First-principles data

Calculations on InGaSb2 (P3m1) with DFT (PBE) (remark: without LO-TO splitting) yield a highest zone-center phonon of 212 cm-1.

With DFT (PBE), we obtain for Ta3V7Si6 (P-62m) a lattice constant a of 7.286 Å and a lattice constant c of 4.899 Å.

Calculations on AuCuAl4 (Cccm) (-1.2% uniaxial strain parallel to [100]) with DFT (PBEsol) yield a lattice constant a of 4.974 Å, a lattice constant b of 8.777 Å, a lattice constant c of 8.652 Å, a density of 6.479 g/cm³, a mean distance to the nearest neighbour of 2.579 Å and a shortest distance from Cu to its first shell of neighbours of 2.487 Å.

With HSE06@PBE, we obtain for SbBr3 (R-3) a calculated band gap of 3.01 eV.

With DFT (PBEsol), we obtain for cubic CdS (F-43m) (remark: without LO-TO splitting) a highest zone-center phonon of 235 cm-1. In the lab, CdS (F-43m) shows a highest zone-centre phonon of 246 cm⁻¹ (film, 4.1 nm, 100 K, in situ resonant Raman).

With DFT (PBEsol), we obtain for Zn8S5Se3 (P3m1) an elastic Debye temperature of 318.8 K.

Calculations on AlBNP (P-6m2) (-2% (0001) biaxial strain) with PBE+D3 yield an energy relative to the unstrained cell of 22.74 meV/atom and a mean in-plane stress, positive in tension of -12.76 GPa.

With MACE-MPA-0 (machine-learned potential), we obtain for TaSbSe5 (I4mm) a volume of 47.4 Å³/atom.

Calculations on Ni2Zn2SbAs (P4mm) with PET-OMat-S (machine-learned potential) yield a shear modulus (Hill average) of 24.09 GPa, a Young's modulus (Hill average) of 67.28 GPa, an elastic constant C11 of 126.4 GPa, an elastic constant C12 of 123.0 GPa, an elastic constant C13 of 76.55 GPa and an elastic constant C33 of 167.9 GPa.

Calculations on B2 PdAl (under 20 GPa pressure) with revPBE yield a volume of 13.3 Å³/atom.

Calculations on AgInO2 (R-3m) with DFT (PBE) yield a volume of 13.8 Å³/atom. Experiment gives AgInO2 (R-3m) a volume of 14.63 Å³/atom (diffraction).

Calculations on a two-dimensional crystal of V2MoReSeS7 (using the W2MoReSeS7 cell parameters) with DFT (PBE) yield a largest spin moment on one atom of 0.793 μB.